zircon-type scandium orthophosphate (I4_1/amd) by r2SCAN -> bulk modulus K 171 GPa
CaPt3O6 (Cmmm) by r2SCAN+rVV10 -> bulk modulus K 214 GPa
SrAuIn (Pnma) by PBEsol -> bulk modulus K 57 GPa
tetragonal yttrium chromate(V) (I4_1/amd) by r2SCAN+U -> bulk modulus K 138 GPa; vs measured: bulk modulus 136 GPa (zircon, powder, 300 K, high-pressure XRD)
orthorhombic Fe10OF19 (Amm2) by r2SCAN+U -> bulk modulus K 113 GPa
Sr2ZnS3 (Pnma) by PBEsol -> bulk modulus K 54 GPa
Ca5Si3 (I4/mcm) by PBEsol -> bulk modulus K 43 GPa
monoclinic NbWS4 (Pm) by r2SCAN+rVV10 -> bulk modulus K 57 GPa
orthorhombic Ca2Pd2Sn (Fdd2) by r2SCAN -> bulk modulus K 60 GPa
CaCu3V4O12 (Im-3) by r2SCAN -> bulk modulus K 237 GPa
rhombohedral La2GaTe (R-3m) by r2SCAN+rVV10 -> bulk modulus K 54 GPa
L12 Pt3Ge (Pm-3m) by r2SCAN -> bulk modulus K 229 GPa
half-Heusler LuPtSb (F-43m) by r2SCAN+rVV10 -> bulk modulus K 120 GPa
spinel Ni3O4 by r2SCAN -> bulk modulus K 210 GPa
tetragonal YNiCuSi2 (I-4m2) by r2SCAN -> bulk modulus K 137 GPa
NaPd2Ag (I4/mmm) by r2SCAN -> bulk modulus K 95 GPa
tetragonal LaFeB (P4/nmm) by r2SCAN -> bulk modulus K 63 GPa
orthorhombic AgZn3InS5 (C222_1) by r2SCAN+rVV10 -> bulk modulus K 74 GPa
Mn3PdO8 (R-3m) by r2SCAN+U+rVV10 -> bulk modulus K 80 GPa
K6OI4 (R-3c) by r2SCAN -> bulk modulus K 12 GPa
monoclinic Cs4RuO4 (C2/m) by r2SCAN -> bulk modulus K 27 GPa
hexagonal ScCuGe (P-62m) by r2SCAN -> bulk modulus K 114 GPa
Cd2SiS4 (I-42m) by r2SCAN+rVV10 -> bulk modulus K 39 GPa
tetragonal V7In (I4/mmm) by r2SCAN -> bulk modulus K 125 GPa
LiTa5Ru6 (Immm) by r2SCAN -> bulk modulus K 248 GPa
Cs4BaI6 (R-3c) by r2SCAN -> bulk modulus K 9 GPa
hexagonal Sc2Co3Si (P6_3/mmc) by r2SCAN+rVV10 -> bulk modulus K 141 GPa
Sr23Zr4TiO32 (Cmmm) by r2SCAN -> bulk modulus K 94 GPa
triclinic ReCu3Si8P12 (P1) by r2SCAN -> bulk modulus K 104 GPa
tetragonal In3SbSe2 (I4/mmm) by r2SCAN+rVV10 -> bulk modulus K 60 GPa
K2PdSe2 (Immm) by r2SCAN -> bulk modulus K 32 GPa
Rh3Ge2Si (P1) by r2SCAN -> bulk modulus K 80 GPa